Calculated properties

Crystal	Space group	Case	experiment	Functional	Remark	Result
rhombohedral barium titanate	-	(0001) in-plane biaxial strain of +2.4%	unstrained BaTiO3 (R3m): volume 12.84 Å³/atom (diffraction)	PBEsol	-	volume per atom 13 Å^3/atom
C3Si5	I-42m	-	-	HISS	-	highest Gamma-point phonon wavenumber of the calculated cell 777.3 cm^-1
AgAuO4Sr2	C2/m	-	-	MS0	-	me* 1.18 m_0
Hf2CAs	R3m	-	-	HSE06	-	volume per atom 16 Å^3/atom
La4Pt2SiGe5	Fmm2	-	-	HSE06	-	volume per atom 23 Å^3/atom
ZrNb3Al2C2	P3m1	-	-	HSE06	-	theoretical band gap 0.0 eV
Hg2MgTe4Zn	P3m1	shear strain of +2.25% between the [11-20] and [0001] directions	-	PBEsol	doubtful: the gap is so narrow that the bands may be crossed or inverted	theoretical smallest valence-to-conduction band gap at the same k-point 0.092 eV
AsNa2Rb	Fm-3m	-	-	PET-MAD-S 1.6 (machine-learned potential)	-	ΔEf -0.5 eV atom⁻¹
epsilon-indium monoselenide	-	+1% strain applied along the [11-20] axis	-	r2SCAN+D3(BJ)	-	strain energy Es 0.541 meV atom⁻¹; uniaxial stress (tension positive) 0.582 GPa
MoN3Sc	Ama2	-	-	HSE06	-	cell length a 3.578 Å; b 14.29 Å; c 5.070 Å; crystallographic density Dx 4.686 g/cm3; average nearest-neighbor distance ⟨dNN⟩ 1.887 Å; shortest bond length from N to its first coordination sphere 1.755 Å
CdCu3O4	R3m	-	-	LDA	doubtful: it includes the strain energy of another functional's geometry	ΔEf -0.7 eV atom⁻¹
Al4Ir6TaV	I4/mmm	-1.2% strain applied along the [001] axis	-	r2SCAN	-	volume per atom 14 Å^3/atom